Computed values

| crystal | space group | case | functional | remark | result | expt. |
|---|---|---|---|---|---|---|
| In3RhScMg | Pmma | La replacing Sc, site fraction 1/4 | r²SCAN | - | lattice constant a 8.445 Å; lattice constant b 4.200 Å; lattice constant c 7.206 Å; mean distance from the doped site to its 11 nearest neighbours 3.352 Å; change in volume per atom 3.526 % | - |
| TaW4Mo4 | I4/mmm | - | HSE | doubtful: it includes the strain energy of another functional's geometry | energy of formation -0.08 eV/atom | - |
| ordered In0.6Ga0.4As0.2Sb0.8 | Cm | - | GGA-PBEsol | - | bulk modulus 48 GPa | - |
| Sn2GeSeTe2 | P3m1 | Bi replacing Se (next to 6 Sn), site fraction 1/6 | PET-OMat-S (machine-learned potential) | - | substitution energy 1.31 eV | - |
| WLi4O5 | P-1 | - | HSE | - | calculated widest gap near the Fermi level 5.080 eV; calculated gap between filled and empty levels 5.080 eV | optical gap = 4.12 eV (powder, absorption onset in UV-Vis diffuse reflectance) |
| PdPt3W2 | Pmm2 | - | PET-OMAD-S (machine-learned potential) | - | energy of formation -0.32 eV/atom | - |
| AuFe2Zr3 | P4/mmm | - | r²SCAN | doubtful: it includes the strain energy of another functional's geometry | energy of formation -0.16 eV/atom | - |
| CrB4 | Pnnm | (001) surface, 8.5 Å film | GGA-PBEsol | - | net moment 0.08 μB/atom | - |